Computed values

Task: estimate the r2SCAN+D3(BJ)-ATM result for In2GaAl2As5 in R3m.
Answer: calculated smallest direct gap 0.680 eV

Q: What does vdW-DF2 give for VNO2F6 in Cmmm, #65 (1 GPa)?
A: The calculated smallest direct gap is 2.776 eV.

Task: estimate the HSEsol result for HgGaAlSeTe3 in P1, #1.
Answer: calculated smallest direct gap 1.900 eV, hole mass (harmonic mean over directions) 0.283 m_e, shear modulus (Hill average) 19.69 GPa, Young's modulus (Hill average) 49.44 GPa, Poisson's ratio (Hill average) 0.256 and longitudinal speed of sound in a polycrystal 3.157 km/s

Task: estimate the HSE06+D3 result for CClN in Pmmn, #59.
Answer: calculated smallest direct gap 7.439 eV

Q: What does HSE06 give for Rb2PtS2 in Immm, #71?
A: The calculated smallest direct gap is 3.026 eV.

Task: estimate the HSE06 result for Cd2OS in Cm, #8.
Answer: calculated smallest direct gap 1.207 eV

Task: estimate the GW (G0W0@PBEsol) result for AgBGeO4 in I-4, #82.
Answer: calculated smallest direct gap 4.555 eV

Task: estimate the PBEsol result for Cd2MgZn3Se6 in P1.
Answer: calculated smallest direct gap 1.090 eV

Q: What does M06-2X give for TaPtAl in F-43m, #216 (-3.6% strain along the [110] axis, no transverse cell relaxation)?
A: The calculated smallest direct gap is 3.179 eV.

Q: What does GW (G0W0@HSE06) give for CsK2Br3 in Immm (at 6 GPa)?
A: The calculated smallest direct gap is 7.467 eV.

Q: What does TASK give for RbLiGeF6 in P312 (+2.4% shear strain between [0001] and [1-100])?
A: The calculated smallest direct gap is 9.379 eV.

Q: What does MGGAC give for KTaO3 in R-3, #148?
A: The calculated smallest direct gap is 5.292 eV.
When KTaO3 (Pm-3m) is measured, the smallest direct gap is 4.35 eV (single crystal, spectroscopic ellipsometry).

Q: What does BEEF-vdW give for NaTlSe2 in R-3m, #166 (remark: doubtful: the gap is so narrow that the bands may be crossed or inverted)?
A: The calculated smallest direct gap is 0.146 eV.

Q: What does DD-r2SCANH give for 4H-SnS2 in P63mc?
A: The calculated smallest direct gap is 2.614 eV.
As measured, SnS2 (CdI2 type, P-3m1) has a smallest direct gap of 2.88 eV (single crystal, forbidden direct transitions, optical absorption).

Task: estimate the MS0 result for Ba6Te2S3Se in C2, #5.
Answer: calculated smallest direct gap 2.476 eV

Task: estimate the r2SCAN0 result for RbMgAgTe2 in I-4m2 (on the lattice of CsMgAgTe2).
Answer: calculated smallest direct gap 3.202 eV

Task: estimate the LAK result for Cd5SnS4Te2 in P3m1, #156 (with the lattice vectors of Cd5ZnS4Te2).
Answer: calculated smallest direct gap 0.767 eV

Q: What does ωB97X give for Ag2ZnPbS4 in I-4, #82?
A: The calculated smallest direct gap is 5.375 eV.

Task: estimate the WC result for GeBiO2I in I4mm.
Answer: calculated smallest direct gap 2.168 eV

Q: What does CAM-B3LYP give for HfSnSSe3 in P3m1, #156?
A: The calculated smallest direct gap is 4.491 eV.

Task: estimate the HSE06 result for BaTa2As2O11 in R-3m (-2.4% biaxial strain in the (11-20) plane).
Answer: calculated smallest direct gap 4.412 eV

Q: What does HISS+SOC give for KLaO2 in P63/mmc, #194?
A: The calculated smallest direct gap is 5.888 eV.

Task: estimate the HSE06 result for Pb2SiO4 in I4/mmm, #139.
Answer: calculated smallest direct gap 2.953 eV and hole mass (harmonic mean over directions) 0.742 m_e

Task: estimate the HSE06 result for ordered Ge0.25Sn0.75O2 in Pmmm, #47 (with the lattice vectors of HfSn3O8).
Answer: calculated smallest direct gap 1.896 eV

Task: estimate the HSE06 result for ordered BeS0.2Se0.8 in R3m, #160.
Answer: calculated smallest direct gap 4.776 eV and hole mass (harmonic mean over directions) 0.395 m_e

Task: estimate the PBEsol result for Ag2InBS4 in I-4, #82 (ε_biax = +1% in the (001) plane).
Answer: calculated smallest direct gap 1.253 eV

Q: What does DSH give for Li3NbS3Te in R3m (-2% biaxial strain in the (0001) plane)?
A: The calculated smallest direct gap is 4.567 eV.

Task: estimate the GW (G0W0@HSE06) result for NaSe in P-1.
Answer: calculated smallest direct gap 3.248 eV

Task: estimate the HSE06 result for α-Li2O.
Answer: calculated smallest direct gap 7.161 eV

Q: What does HSE06 give for InAl2N3 in P-3m1, #164 (uniaxial [11-20] strain of -0.8%)?
A: The calculated smallest direct gap is 4.231 eV.

Task: estimate the HSE06 result for FrAgCu2Se2 in C2/m, #12 (ε_biax = +2% in the (010) plane).
Answer: calculated smallest direct gap 2.667 eV

Q: What does PBEsol+D3 give for wurtzite-kesterite Ag2ZnSnS4?
A: The calculated smallest direct gap is 0.611 eV.